Pd2Co2Ir (P4/n) was studied in MACE-MPA-0 (machine-learned potential), where its C44 equals 114.9 GPa, its Poisson's ratio (Voigt–Reuss–Hill average) equals 0.309, its speed of sound (longitudinal, polycrystalline) equals 4.978 km/s, its transverse wave speed c_T in a polycrystalline solid equals 2.618 km/s and its Debye characteristic temperature from elastic data equals 365.7 K. Within PET-OMat-S (machine-learned potential), AlPt2Ti (Fm-3m) is found to have a formation energy from the elements of -0.93 eV/atom. Within PET-OMAD-S (machine-learned potential), InGaN2 (Pmc21) is found to have a volume of 13.3 Å³/atom. Measurements on Bi2Te3 (R-3m) find a smallest direct gap of 0.18 eV. Within B1WC, Bi2Te3 (R-3c) is found to have a theoretical direct gap E_g,dir of 1.298 eV. Within r²SCAN+rVV10, BiNi4Hf4Sb3 (P21/m) is found to have a density of states within about 0.4 eV of the Fermi energy of 0.554 states/eV per atom and a relative energy E_rel (reference: Fmm2 ordering) of -0.537 meV per atom. Within MACE-MPA-0 (machine-learned potential), IrPtCu3Al5 (P4mm) is found to have a shear modulus (VRH average) of 32.98 GPa, a Hill-averaged Young's modulus of 92.35 GPa, a C11 of 160.1 GPa, a C12 of 146.2 GPa, a C13 of 152.8 GPa and a C33 of 177.1 GPa. Within PBEsol+DMFT, Pt7Cr (I4/mmm) (+3% uniaxial strain along [001]) is found to have a largest screened d-shell local moment in the paramagnetic phase of 3.433 μB and a largest unscreened (instantaneous) d-shell local moment of 3.695 μB. Within SevenNet-0 (machine-learned potential), Sn3Au8 (C2/m) (remark: doubtful: it relaxed to a cell whose proportions differ from the given one's by over 8%; without LO-TO splitting) is found to have a top zone-centre optical mode of 126 cm-1. Experimentally, unstrained Ru2B3 (P63/mmc) has a volume of 9.36 Å³/atom (diffraction). Within PBEsol, Ru2B3 (P63/mmc) (-1% biaxial strain in the (11-20) plane) is found to have a volume of 9.1 Å³/atom. Within SCAN, PbGeSi (P-3m1) (+2.4% biaxial strain in the (0001) plane, other dimensions held) is found to have a theoretical E_gap of 0.00 eV. Within SevenNet-0 (machine-learned potential), Sn2FeTi5O (Cm) (remark: without LO-TO splitting) is found to have a top zone-centre optical mode of 374 cm-1. Ti2MoNi (P4/mmm) was studied in MACE-MPA-0 (machine-learned potential), where its shear modulus (VRH average) equals 42.63 GPa, its Hill-averaged Young's modulus equals 115.9 GPa, its C11 equals 223.0 GPa, its C12 equals 115.5 GPa, its C13 equals 91.12 GPa and its C33 equals 202.0 GPa. Within r2SCAN, Al2CrNb3C2 (P3m1) is found to have a density of states within about 0.2 eV of the Fermi energy of 0.393 states/eV per atom, a shear modulus (VRH average) of 120.9 GPa, a Hill-averaged Young's modulus of 298.0 GPa, a C11 of 331.9 GPa, a C12 of 103.4 GPa and a C13 of 124.0 GPa. Within mBJ, SnGe3Se3Te (Amm2) (+2% biaxial strain in the (100) plane) is found to have an onset of the high-absorption region (α ≥ 10/μm) of 1.083 eV, a reflectance (589 nm) of 62.48 %, an index of refraction n for 589 nm light of 4.990, an absorption index k at 589 nm of 4.162, an index of refraction n for 193 nm light of 1.129 and an absorption index k at 193 nm of 1.978. Within r2SCAN, Sr2Pd4As3Pb (P-4m2) is found to have a length of lattice vector a of 4.460 Å, a c-axis length of 10.64 Å, a calculated density of 8.102 g/cm3, a mean distance to the closest neighbouring atom of 2.716 Å, a minimum distance from Pd to its nearest neighbors of 2.458 Å and a distance from palladium to the furthest atom in its first coordination sphere of 2.729 Å. Hg3SnS4 (I-42m) was studied in SevenNet-0 (machine-learned potential), where its relative energy E_rel (reference: I-42m ordering) equals 0.000 meV per atom. Sr2CN2H2 (P-3m1) was studied in AM05, where its hole effective mass (harmonic mean over directions) equals 1.241 m_e, its C11 equals 77.85 GPa, its C12 equals 26.62 GPa, its C13 equals 33.50 GPa and its C33 equals 95.85 GPa. CsBe4As3 (P4/mmm) (+1.5% uniaxial strain along [001]) was studied in B3PW91, where its theoretical E_gap equals 1.53 eV. Within HSE06, Cu3AsTe4 (I-42m) (on the lattice of Cu3SbTe4) is found to have a density of states within about 0.2 eV of the Fermi energy of 0.164 states/eV per atom. FeGaSn (Pmmm) was studied in MACE-MPA-0 (machine-learned potential) (remark: not the ground state; without LO-TO splitting), where its top zone-centre optical mode equals 235 cm-1. Within WC, Sn4Fe (P4/mcc) (remark: doubtful) is found to have a density of states within about 0.2 eV of the Fermi energy of 0.439 states/eV per atom. Nb5TaP6 (R3) was studied in PET-OMat-S (machine-learned potential), where its formation energy from the elements equals -0.13 eV/atom. Within HSE06, Hg2Cd2S3Se (P4/mmm) is found to have a theoretical E_gap of 0.00 eV. Within HSE06, In4Pt6CaSr (P6/mmm) is found to have a lowest optical-branch frequency at the BZ center (negative for an imaginary mode) of -74.92 cm-1.